α2-AlTi₃, +2.4% biaxial strain in the (10-10) plane by PBEsol -> volume 16.6 Å³/atom; vs measured: unstrained AlTi3 (P63/mmc): volume 16.72 Å³/atom (300 K, diffraction)
Hf₄NiSb (P4/mcc) by LDA -> density of states within about 0.4 eV of the Fermi level 0.997 states/eV per atom